DFT results

Within TM, LuMn2Si2 (I4/mmm) is found to have a magnetic moment of 0.72 μB per atom.

MnAu5 (P-62m) (+2.25% shear strain between [0001] and [1-100]) was studied in DFT (r2SCAN), where its magnetic moment equals 0.75 μB per atom.

Within DFT-PBEsol, Cu10CoNi (I4/mmm) (on the lattice of Ir10CoNi) is found to have a magnetic moment of 0.18 μB per atom.

BaIrGeO6 (P312, No. 149) was studied in mBEEF (remark: not the ground state), where its magnetic moment equals 0.31 μB per atom.

Within BLYP, TiFeCoSi (titanium iron cobalt silicide) (F-43m, No. 216) is found to have a magnetic moment of 0.24 μB per atom. Measurements on it find a saturation moment per atom of 0.3108 μB (magnetometry).

intermetallic FeRh2In (P4/mmm, No. 123) was studied in DFT-PBEsol, where its magnetic moment equals 1.05 μB per atom.

SrIr2O6 (strontium iridium oxide) (P-31m, No. 162) (+3.6% [11-20]/[1-100] shear strain) was studied in DFT-PBEsol, where its magnetic moment equals 0.02 μB per atom.

Within DFT (r2SCAN), Co3Si (cobalt silicide) (Pm-3m, No. 221) is found to have a magnetic moment of 1.13 μB per atom.